Computed values

Lu2SbPO8 [P-42m] by DFT (PBEsol) → volume 11.2 Å^3/atom
cubic Ir-Rh-Zn-Ga compound IrRhZnGa [No. 216] by SevenNet-l3i5 (machine-learned potential) → volume 14.0 Å^3/atom
tetragonal potassium gold carbide KAuC2 [No. 131] by r2SCAN meta-GGA → volume 24.6 Å^3/atom
monoclinic indium telluride InTe [No. 12] by PET-MAD-S 1.6+D3(BJ) (machine-learned potential) → volume 35.4 Å^3/atom; vs expt.: InTe (Fm-3m): volume = 29.22 Å³/atom (diffraction)
tetragonal gold aluminum sulfide AuAlS2 [No. 84] by r2SCAN meta-GGA → volume 27.0 Å^3/atom
hexagonal La-Cd compound LaCd3 [No. 194] by r2SCAN meta-GGA → volume 26.0 Å^3/atom
orthorhombic titanium cobalt germanide TiCoGe [No. 36] by HSE06 hybrid DFT → volume 13.6 Å^3/atom
tetragonal Sc-Ag-Cd compound Sc5Ag4Cd [No. 123] by DFT (PBEsol) → volume 19.7 Å^3/atom
tetragonal Ti-Rh-In-Ga compound TiRh4In2Ga [No. 123] by PET-MAD-S 1.6 (machine-learned potential) → volume 15.4 Å^3/atom
rhombohedral tungsten oxide WO3 [No. 167] by MACE-MPA-0 (machine-learned potential) → volume 14.2 Å^3/atom; vs expt.: WO3 (P21/c): volume = 13.24 Å³/atom (diffraction)
ZrSe [P63/mmc] by PET-OMat-S (machine-learned potential) → volume 20.0 Å^3/atom
monoclinic CsCuCdSeS [No. 12] by DFT (PBEsol) → volume 27.4 Å^3/atom
Hg8Se3STe4 [C2] by MACE-MPA-0 (machine-learned potential) → volume 33.5 Å^3/atom
monoclinic Sc3AsS2 [No. 12] by HSE03 → volume 18.5 Å^3/atom
orthorhombic Ba2SiGe3 [No. 44] by SOGGA → volume 26.1 Å^3/atom
trigonal LaNiO6I [No. 149] by DFT (PBEsol) → volume 13.3 Å^3/atom